parsonsite (Pb2UO2(PO4)2): calculated and measured properties

Density: measured: 6.29 g/cm³ (anhydrous form of parsonsite); 6.23 g/cm³ (parsonsite) | calculated: HSE06 6.1 g/cm³; r²SCAN 6.23 g/cm³
Volume: measured: 15.35 Å³/atom (diffraction); 15.32 Å³/atom (diffraction) | calculated: r²SCAN 15.53 Å³/atom; HSE06 15.86 Å³/atom